As3H4MnNS6 (R3, No. 146); r²SCAN; calculated minimum direct energy gap 2.08 eV [expt.: band gap = 2.08 eV (optical absorption edge)]
As3RbZn4 (P6_3/mmc, No. 194); HSE; calculated minimum direct energy gap 0.68 eV [expt.: As3RbZn4 (P4/mmm): band gap = 0.58 eV (polycrystal, Arrhenius fit of intrinsic resistivity above 595 K)]